DFT results

- Cr2Rh2C, (10-11) film, about 9 Å thick (on the ordered crystal's own axes): DFT-PBEsol cell parameter a 2.709 angstrom, b lattice parameter 17.35 angstrom, mean nearest-neighbor separation 2.173 angstrom, thickness t measured between outermost atomic centres 8.431 angstrom
- Ca1 Mg2 O7 Ti2 (Imm2, no. 44): DFT-r2SCAN cell parameter a 3.921 angstrom, b lattice parameter 16.32 angstrom, lattice parameter c 4.129 angstrom
- Na5GaGe2 (P21/m), Cd substituting for Ga, 1 in 4: DFT-r2SCAN cell parameter a 5.609 angstrom, b lattice parameter 9.222 angstrom, lattice parameter c 8.298 angstrom, average bond length at the dopant site (2 nearest neighbors) 2.511 angstrom, volume change per atom 1.225 %
- Cd3 Se4 Sn1 (I-42m, no. 121), Al_Sn, 1 out of 4: DFT-r2SCAN cell parameter a 6.242 angstrom, lattice parameter c 12.45 angstrom, average bond length at the dopant site (4 nearest neighbors) 2.468 angstrom, volume change per atom -2.314 %
- In3 N7 Sc4 (Immm, no. 71): DFT-r2SCAN cell parameter a 3.243 angstrom, b lattice parameter 4.574 angstrom, lattice parameter c 22.49 angstrom
- ordered In0.75Ga0.25As0.25Sb0.75 (R3m, no. 160): DFT-r2SCAN cell parameter a 4.485 angstrom, lattice parameter c 44.00 angstrom, crystallographic density Dx 5.553 g/cm3, mean nearest-neighbor separation 2.701 angstrom, shortest interatomic distance 2.646 angstrom
- Cu1 In1 Ni4 (F-43m, no. 216), Ag_Ni, 1 out of 16: DFT-r2SCAN (remark: not the ground state; doubtful) cell parameter a 6.729 angstrom, average bond length at the dopant site (6 nearest neighbors) 2.483 angstrom, volume change per atom 2.968 %
- V3Cr (P4/mmm): DFT-r2SCAN cell parameter a 2.927 angstrom, lattice parameter c 5.935 angstrom, crystallographic density Dx 6.689 g/cm3, mean nearest-neighbor separation 2.530 angstrom, shortest interatomic distance 2.512 angstrom
- Sr2CdAl7 (P-4m2): DFT-r2SCAN cell parameter a 4.446 angstrom, lattice parameter c 11.40 angstrom, crystallographic density Dx 3.511 g/cm3, mean nearest-neighbor separation 2.807 angstrom, mean Cd–neighbor distance (8 nearest neighbors) 2.933 angstrom
- L12 Ni3Fe (Pm-3m), Cd substituting for Ni, 1 in 24: DFT-PBEsol cell parameter a 3.516 angstrom, average bond length at the dopant site (12 nearest neighbors) 2.567 angstrom, volume change per atom 2.465 %
- Sc3NiAu2 (P4/mmm), Cd substituting for Au, 1 in 8: DFT-r2SCAN cell parameter a 3.285 angstrom, lattice parameter c 10.15 angstrom, average bond length at the dopant site (14 nearest neighbors) 3.113 angstrom, volume change per atom 0.880 %
- Bi5 Ca2 In1 (I4/mmm, no. 139): DFT-r2SCAN cell parameter a 7.155 angstrom, lattice parameter c 9.403 angstrom
- H2 O13 Ti6 (C2/m, no. 12): DFT-HSE06 cell parameter a 14.76 angstrom, b lattice parameter 3.724 angstrom, lattice parameter c 9.274 angstrom; vs experiment: a = 14.67, b = 3.745, c = 9.259 Å (295 K, neutron powder diffraction, on the paper's own axes)
- ordered Cd0.25Zn0.75S0.75Te0.25 (Cm, no. 8), Bi_S (site 3 of 3), 1 out of 12: DFT-r2SCAN cell parameter a 15.21 angstrom, b lattice parameter 3.965 angstrom, lattice parameter c 7.071 angstrom, average bond length at the dopant site (4 nearest neighbors) 2.635 angstrom, volume change per atom 2.597 %
- Ca1 Ir1 O4 (P21/c, no. 14): DFT-r2SCAN cell parameter a 5.401 angstrom, b lattice parameter 5.144 angstrom, lattice parameter c 5.119 angstrom
- C3 Hf2 Ti1 (P-3m1, no. 164): DFT-r2SCAN cell parameter a 3.218 angstrom, lattice parameter c 15.69 angstrom